Computed values

With DFT (PBE), we obtain for tetragonal LaGa2 (P4/nmm) a ΔEf of -0.56 eV/atom. As measured, LaGa2 (P6/mmm) has a formation enthalpy of -207.6 kJ/mol (298 K, direct synthesis calorimetry). Calculations on monoclinic titanium trisulfide (P2_1/m) with r2SCAN+rVV10 yield a ΔEf of -1.16 eV/atom. Calculations on monoclinic ScZrNi2Pb2 (P2_1/m) with r2SCAN meta-GGA yield a ΔEf of -0.33 eV/atom. Calculations on rhombohedral BaLaS2 (R-3m) with DFT (PBE) yield a ΔEf of -2.12 eV/atom. Calculations on matlockite-type yttrium oxychloride with optB86b-vdW yield a ΔEf of -3.35 eV/atom. As measured, it has a formation enthalpy of -1005 kJ/mol (powder, 298 K, solution calorimetry in 4 N HCl). Calculations on triclinic NaSbAsF7 (P1) with r2SCAN meta-GGA yield a ΔEf of -2.50 eV/atom. Calculations on trigonal RbKPtGe (P3m1) with r2SCAN+rVV10 yield a ΔEf of -0.29 eV/atom. Calculations on cubic CuZn3Te4 (P-43m) with DFT (PBE) yield a ΔEf of -0.33 eV/atom. With r2SCAN+rVV10, we obtain for orthorhombic HfPd (Pmma) a ΔEf of -0.62 eV/atom. Experimentally, HfPd (Cmcm) has a formation enthalpy of -134.8 kJ/mol, or -0.6986 eV/atom (high-temperature mixing calorimetry at 1400 K). Calculations on defect chalcopyrite HgAl2Se4 with HSE06+D3 yield a ΔEf of -0.80 eV/atom. With r2SCAN meta-GGA, we obtain for hexagonal Ba2(BH4)P (P6_3mc) a ΔEf of -0.76 eV/atom. Calculations on wurtsalt ZnZrN2 (P3m1) with HSE06+D3 yield a ΔEf of -1.10 eV/atom. Calculations on tetragonal PbThF8 (I-4) with r2SCAN+rVV10 yield a ΔEf of -3.22 eV/atom. Calculations on alpha-quartz-type GaAsO4 (P3121) with r2SCAN+rVV10 yield a ΔEf of -1.69 eV/atom. When it is measured, the formation enthalpy is -240.6 kcal/mol (298 K). Calculations on rhombohedral CaPbCl6 (R-3) with r2SCAN+rVV10 yield a ΔEf of -1.58 eV/atom. Calculations on rhombohedral FrSbO3 (R-3) with rev-vdW-DF2 yield a ΔEf of -1.59 eV/atom. With r2SCAN meta-GGA, we obtain for tetragonal Yb3S2F4 (I4/mmm) a ΔEf of -3.46 eV/atom. With r2SCAN meta-GGA, we obtain for ZnP2H2 (C2) a ΔEf of -0.15 eV/atom. Calculations on Au (Fm-3m) with r2SCAN meta-GGA yield a ΔEf of 0.00 eV/atom. Calculations on ZnSn(BO3)2 (R-3) with r2SCAN meta-GGA yield a ΔEf of -2.20 eV/atom. With r2SCAN+rVV10, we obtain for tetragonal LuPt2Si2 (I4/mmm) a ΔEf of -1.02 eV/atom. With r2SCAN meta-GGA, we obtain for orthorhombic BaAcAl6 (Amm2) a ΔEf of -0.33 eV/atom. Calculations on Ni6InSb (P-6m2) with r2SCAN meta-GGA yield a ΔEf of -0.09 eV/atom. Calculations on LaTbAl4 (F-43m) with r2SCAN meta-GGA yield a ΔEf of -0.54 eV/atom.